First-principles data

When VO (No. 59) is calculated with Boltzmann equation in the hybrid HSE06 (remark: without scattering by spins), the κ_lat anisotropy (most conductive over least conductive direction) at T = 300 K in HSE06 is 1.37, the HSE06 lattice thermal conductivity along the least conductive direction at 300 K is 49.38 W/(m·K) and the average κL at 300 K (HSE06, BTE) is 58.33 W/(m·K).
When beta-Li2SnO3 (element: Li) is calculated with r2SCAN, harmonic, the frequency of the lowest-lying optic mode at the Brillouin-zone centre (r²SCAN, imaginary taken as negative) is 63 cm^-1, the r2SCAN maximum zone-center phonon frequency without the nonanalytic correction is 645 cm^-1, the lowest r2SCAN vibrational frequency among modes that double the unit cell (negative for an imaginary mode) is 44 cm^-1, the frequency of the most unstable phonon mode from r2SCAN (negative, or 0 if all modes are stable) is 0 cm^-1, the ω_max (r2SCAN) is 682 cm^-1 and the ⟨ωph⟩ (r2SCAN) is 349 cm^-1.
We ran r2SCAN meta-GGA on Sr2FeO4 (No. 139) (remark: the magnetic order is undecided) and found that its largest atomic magnetic moment is 3.09 μ_B, its μ0M is 0.48 T, its abs(P(EF)) is 32 % and its energy by which FM order is favored over the best competing order is 1 meV per magnetic atom. In experiments on it, the ordered moment is 2.65 μB (for Fe, 1.8 K, neutron powder diffraction).
We ran r2SCAN's bands fitted to HSE06's (with spin-orbit coupling) on chalcopyrite AgGaSe2 (I-42d) (temperature: 900, bands: hse06, doping: 19) and found that its Eg used (HSE06+SOC, < 0 for band overlap) is 1.35 eV.
We ran r2SCAN meta-GGA on LaFe4Sb12 (No. 204) and found that its density ρ is 7.84 g/cc, its signed distance to the hull of all other phases (positive above) is 46 meV per atom, its E_coh is 3.26 eV atom⁻¹ and its total DOS at the Fermi energy is 0.23 per eV per atom.
We ran r2SCAN meta-GGA on Tm6CoTe2 (P-62m) and found that its density ρ is 9.74 g/cc and its total DOS at the Fermi energy is 0.86 per eV per atom.
We ran r2SCANh, of the electrons alone, at long wavelengths on Ge(SeO3)2 (No. 14) and found that its optical anisotropy Δn is 0.113 and its refractive index (RI) is 1.787.
We ran r2SCAN+U on GdMoO4Cl (No. 12) and found that its modulus of elasticity in shear is 21 GPa and its Young's modulus of elasticity is 58 GPa.